DFT results

r2SCAN+D3(BJ)-ATM run on CsLuO2 (P63/mmc, no. 194) (remark: without LO-TO splitting) finished: top optical phonon = 488 cm-1
r2SCAN meta-GGA run on NaLiAg2HfS4 (P-42m), -1% biaxial strain in the (001) plane finished: computed smallest direct gap = 2.918 eV
DFT-LDA run on InB3P3As (P3m1, no. 156) finished: volume = 14.9 Å³/atom
B3PW91 run on HfIrBi (F-43m), on the lattice of HfCoBi finished: computed band gap = 1.64 eV
r2SCAN meta-GGA run on BaNiO3 (P63mc, no. 186), (0001) plane strained biaxially by +2% (remark: doubtful) finished: volume = 13.7 Å³/atom; vs lab value: unstrained BaNiO3 (P63mc): volume 13.20 Å³/atom (diffraction)
PBEsol+SOC run on Mn2Pt3Cu (P4/mmm, no. 123) finished: density of states within about 0.4 eV of the Fermi level = 0.669 states/eV per atom, largest spin moment on one atom = 3.363 μB, largest orbital moment on one atom, in size = 0.045 μB
PET-OMat-S (machine-learned potential) run on Mg2Y3Ag (P4/mmm, no. 123) finished: elastic constant C44 = 34.06 GPa, Poisson's ratio (Hill average) = 0.281, longitudinal speed of sound in a polycrystal = 4.153 km/s, transverse speed of sound in a polycrystal = 2.292 km/s, elastic Debye temperature = 256.1 K
HSE06 hybrid DFT run on GaAl6BN8 (F-43m), at 6 GPa finished: computed smallest direct gap = 4.508 eV